Computed values

Task: estimate the DFT (PBE) result for Al4AsPSb2 (Pm) (at 3 GPa).
Answer: V/N 25 Å3/atom

Q: What does DFT (PBE) give for SrCo3O4 (Pm-3m)?
A: The V/N is 12 Å3/atom.

Task: estimate the r2SCAN meta-GGA result for rhombohedral Ag2HN (R3m).
Answer: V/N 13 Å3/atom

Task: estimate the DFT (PBE) result for zinc(II) oxide.
Answer: V/N 12 Å3/atom
Measurements on it find a volume of 11.90 Å³/atom (293 K, diffraction).